Computed values

DFT-PBEsol run on CuAu-type NiPt, (110)-oriented surface, 7.6 Å thick film finished: avg. NN distance rNN = 2.556 angstrom, distance between the top and bottom atomic planes of the slab = 5.622 angstrom, shortest interatomic contact = 2.542 angstrom
DFT-PBEsol run on PtPd2Bi3 [R-3c] finished: a = 7.447 angstrom, c = 16.70 angstrom, density = 12.86 g/cm³, avg. NN distance rNN = 2.809 angstrom, shortest interatomic contact = 2.776 angstrom
CHGNet 0.3.0 (machine-learned potential) run on antimony arsenide (SbAs) [R3m], (11-20)-oriented surface, 6.1 Å thick film finished: surface energy γ = 0.15 J m⁻²
PBE+D3(BJ) run on ordered Zn0.75Cd0.25As2 [C222], neutral As vacancy (V_As) (next to 2 As, 1 Cd and 1 Zn), supercell size: 24 atoms, reference: pure elements (remark: doubtful: it includes the strain energy of another functional's geometry) finished: formation enthalpy = 1.49 eV
DFT-PBE run on Ba4Hf2Zr2S11O [I4/mmm] finished: ΔEf = -1.94 eV atom⁻¹
DFT-PBEsol run on Fe5Ni [Cmmm], (010)-oriented surface, 5.9 Å thick film finished: total magnetic moment per atom = 2.27 μ_B/atom
DFT (r2SCAN) run on Sr2MnO4 [I4/mmm], neutral Mn-on-Sr antisite (Mn_Sr), 28 atoms per supercell finished: net magnetic moment of the simulation cell (spin only) = 5 μB
DFT-PBEsol run on L12-ordered Au3Cu, (111)-oriented surface, 9.2 Å thick film finished: surface energy γ = 1.09 J m⁻²
DFT (r2SCAN) run on Cd4SSe3 [P3m1], Bi substituting for Se (site 2 of 3), 1 in 12 finished: energy of substitution = 2.70 eV
PET-OMat-S (machine-learned potential) run on orthorhombic copper(II) sulfide finished: ΔEf = -0.20 eV atom⁻¹ [experiment: CuS (P63/mmc): formation enthalpy = -53.1 kJ/mol (298 K)]
DFT-PBE run on monoclinic gallium oxide, (100)-oriented surface, 12.1 Å thick film finished: surface energy γ = 0.46 J m⁻²
DFT-PBEsol run on ScGaO3 [Pnma], (001)-oriented surface, 5.0 Å thick film finished: surface energy γ = 1.49 J m⁻²
r²SCAN+D3(BJ)-ATM run on ordered Sn0.5Ge0.25Si0.25O2 [Imm2] finished: Hill shear modulus = 109.8 GPa, Hill-averaged Young's modulus = 284.1 GPa
DFT-PBEsol run on Ti3NiSi4 [Pmc21] (remark: doubtful: it includes the strain energy of another functional's geometry) finished: ΔEf = -0.63 eV atom⁻¹
DFT-PBEsol run on ordered TaAs0.5P0.5 [Imm2], (010)-oriented surface, 8.5 Å thick film finished: avg. NN distance rNN = 2.515 angstrom, distance between the top and bottom atomic planes of the slab = 7.071 angstrom, shortest interatomic contact = 2.446 angstrom
DFT-PBE run on ZnAl6SiN8 [Pm], neutral N vacancy (V_N) (site 6 of 6), 32 atoms per supercell finished: average outward movement of the atoms coordinating the defect site = -0.008 angstrom, maximum displacement of a host atom from its unrelaxed position = 0.079 angstrom
hybrid DFT (HSE06) run on NaKHCl [I-4m2] (remark: doubtful: it includes the strain energy of another functional's geometry) finished: ΔE_mix vs. P4/mmm NaKCl2 and P4/mmm NaKH2 = 28.97 meV atom⁻¹
HSE06@PBE run on NaSbSeTe [R3m], (11-20) surface, 8.4 Å film finished: calculated band gap = 1.47 eV
PBE+D3(BJ) run on Hf2ZrPtS8 [P-1] finished: mean Zr–neighbor distance (6 nearest neighbors) = 2.555 angstrom
PET-OMAD-S (machine-learned potential) run on Zr2NbMoC4 [P-1], substitutional B on the C site (B_C) (next to 2 Mo, 1 Nb and 3 Zr), 1 of 16 replaced finished: energy of substitution = 0.19 eV
DFT-PBEsol run on rock-salt cadmium sulfide, (001)-oriented surface, 10.8 Å thick film finished: CBM depth below vacuum = 4.89 eV [experiment: CdS (P63mc): electron affinity = 4.8 eV (single crystal, photoemission)]
DFT (r2SCAN) run on RuIrGeSi [P4mm], (110) surface, 6.2 Å film finished: WF = 4.93 eV
DFT-PBEsol run on zirconium disilicide (ZrSi2) [Cmcm], neutral Zr vacancy (V_Zr), in the silicon-rich limit, using a cell of 54 atoms finished: formation enthalpy = 1.42 eV
DFT (LDA) run on ordered Sb2Se0.5Te2.5 [C2/m], ultrathin sheet, 1 monolayer finished: CBM depth below vacuum = 4.40 eV